[DFT-PBE] wurtzite zinc(II) oxide(101̄0) slab, 11.4 Å film: IP = 5.81 eV [expt.: ionisation energy = 7.82 eV ((10-10) face)]
[DFT-PBE] zircon (ZrSiO₄), (100) surface, 9.9 Å film: IP = 7.50 eV